First-principles data

Ga5AlAs6 (space group #157), neutral Ga vacancy (site 1 of 2), 36 atoms per supercell
functional: hybrid DFT (HSE06)
calculated max. energy gap near EF: 1.177 eV
calculated energy gap between occupied and unoccupied states: 0.000 eV

BiAlO3 (space group #54), (001) face, slab thickness = 4.9 Å
functional: SOGGA
calculated energy band gap: 2.23 eV

La3Ni (space group #62)
functional: DFT (r2SCAN)
calculated energy band gap: 0.00 eV

CsRbMg2Bi2 (space group #99), neutral Rb vacancy, 24 atoms per supercell
functional: hybrid DFT (HSE06)
calculated max. energy gap near EF: 0.967 eV
calculated energy gap between occupied and unoccupied states: 0.000 eV

NiAl5 (space group P4/mmm), (110) surface, 7.9 Å film
functional: HISS
remark: doubtful
density of electronic states g(E) within roughly 0.2 eV on either side of the Fermi level: 0.349 states/eV per atom

BaAg4Zn4 (space group #87), (101) face, slab thickness = 8.1 Å
functional: DFT (r2SCAN)
⟨dNN⟩: 2.663 Å
slab thickness d between the centres of the outermost atoms: 6.064 Å
shortest interatomic contact: 2.538 Å

Hg3ZrSe2Br6 (space group P21/c), Al substituting for Hg (site 1 of 2), 8.33% Al
functional: DFT (r2SCAN)
remark: doubtful: the cells may differ in a second way, such as a distortion that only some of them made, so their differences needn't come from the stated change
mean distance between the dopant and its 2 nearest neighbours: 2.362 Å

Rb5Co2O4 (space group #2)
functional: r2SCAN0
calculated energy gap between occupied and unoccupied states: 3.330 eV
largest atomic spin magnetic moment: 2.526 μ_B

Ni4Fe4CoPd5 (space group #6)
functional: EAM (force field)
K0: 158 GPa

PtNi2CuAl4 (space group Pmmm), neutral Al-on-Cu antisite, 32-atom cell
functional: v2-sregTM
density of electronic states g(E) within roughly 0.4 eV on either side of the Fermi level: 0.293 states/eV per atom

BaPdGe (space group #198)
functional: r2SCAN+D3(BJ)
formation energy: -0.82 eV per atom

InGa3AlN5 (space group #160)
functional: DD-r2SCANH
calculated max. energy gap near EF: 2.504 eV
calculated energy gap between occupied and unoccupied states: 2.504 eV

PtTe (space group #166), substitutional Sn on the Pt site, 25% Sn doping
functional: r2SCAN+D3(BJ)
density of electronic states g(E) within roughly 0.4 eV on either side of the Fermi level: 0.540 states/eV per atom

Hf2TiC3 (space group #164), substitutional Si on the C site (site 3 of 4), 1/24 substitution
functional: DFT (r2SCAN)
remark: doubtful
substitution energy E_sub: 3.84 eV

CoAlSi (space group #11)
functional: DFT (LDA)
density of electronic states g(E) within roughly 0.4 eV on either side of the Fermi level: 0.452 states/eV per atom

ZrFe4Si2 (space group P42/mnm)
functional: DFT (PBEsol)
density of electronic states g(E) within roughly 0.4 eV on either side of the Fermi level: 0.936 states/eV per atom
DOS spin polarization near EF: -2.91 %
Voigt–Reuss–Hill shear modulus: 104.0 GPa
E_VRH: 269.5 GPa
elastic tensor component C11: 306.2 GPa
elastic tensor component C12: 189.8 GPa

TiAuAl (space group P-6m2)
functional: EAM (force field)
remark: doubtful: it relaxed to a cell whose proportions differ from the given one's by over 8%
elastic tensor component C44: 11.27 GPa
isotropic Poisson ratio (VRH): 0.394
longitudinal wave velocity of the polycrystalline aggregate: 3.962 km s⁻¹
transverse acoustic velocity vT in polycrystalline form: 1.656 km s⁻¹
Debye temperature derived from elastic moduli: 212.9 K

ZnAl2SnO6 (space group #146), neutral Zn-on-Al antisite (site 2 of 2), vs. pure elements, 40 atoms/cell
functional: PBEsol+D3(BJ)
remark: doubtful: it includes the strain energy of another functional's geometry
formation energy E_f: 5.97 eV

ScW (space group #129)
functional: DFT (PBEsol)
mean atomic volume: 19.2 Å3/atom

CsNaPH (space group #156), substitutional Ge on the P site, 11.1% Ge doping
functional: HSE03
remark: doubtful
calculated max. energy gap near EF: 0.567 eV
calculated energy gap between occupied and unoccupied states: 0.567 eV

V3Al (space group Pm-3n), Hg substituting for Al, 1 in 8
functional: r2SCAN+rVV10
density of electronic states g(E) within roughly 0.4 eV on either side of the Fermi level: 1.242 states/eV per atom
DOS spin polarization near EF: -8.03 %
total magnetization of the cell: 9.784 μ_B
largest atomic spin magnetic moment: 0.349 μ_B

L21 ScNi2Al, (110) face, slab thickness = 8.5 Å
functional: DFT (PBEsol)
calculated energy band gap: 0.00 eV

ZrNbGa (space group P4/nmm), (100) surface, 9.6 Å film
functional: DFT (PBEsol)
work function Φ: 3.79 eV

GaAl3P2As2 (space group #115), neutral Al vacancy (next to 2 As and 2 P), vs. pure elements, 32 atoms/cell
functional: DFT (PBEsol)
formation energy E_f: 4.29 eV

CaPt5Sb (space group #2), neutral Ca vacancy (18-fold site), vs. pure elements, 42 atoms/cell
functional: DFT (r2SCAN)
formation energy E_f: 4.32 eV

ζ′-Au5Sn, substitutional Rh on the Sn site, 12.5% Rh doping
functional: DFT (PBEsol)
density of electronic states g(E) within roughly 0.4 eV on either side of the Fermi level: 0.345 states/eV per atom

Y4Sc3 (space group I4/mmm), (110) surface, 12.1 Å film
functional: hybrid DFT (HSE06)
calculated energy band gap: 0.00 eV

W2Au10ZnPd3 (space group #38)
functional: DFT (r2SCAN)
formation energy: 0.16 eV per atom

ZrSb (space group #63), (010) face, slab thickness = 15.6 Å
functional: DFT (r2SCAN)
surface formation energy: 0.92 J m⁻²

Co3Pd (space group #139), (100) face, slab thickness = 7.2 Å
functional: DFT (PBEsol)
work function Φ: 4.79 eV

BiO2 (space group #52)
functional: r2SCAN+D3(BJ)-ATM
calculated max. energy gap near EF: 1.591 eV
calculated energy gap between occupied and unoccupied states: 1.591 eV
lab value: BiO2 (C2/c): optical gap = 2.0 eV (at an unstated temperature)

NbPtCu (space group #187), neutral Cu vacancy, vs. pure elements, 36 atoms/cell
functional: PET-OMAD-S (machine-learned potential)
formation energy E_f: 1.12 eV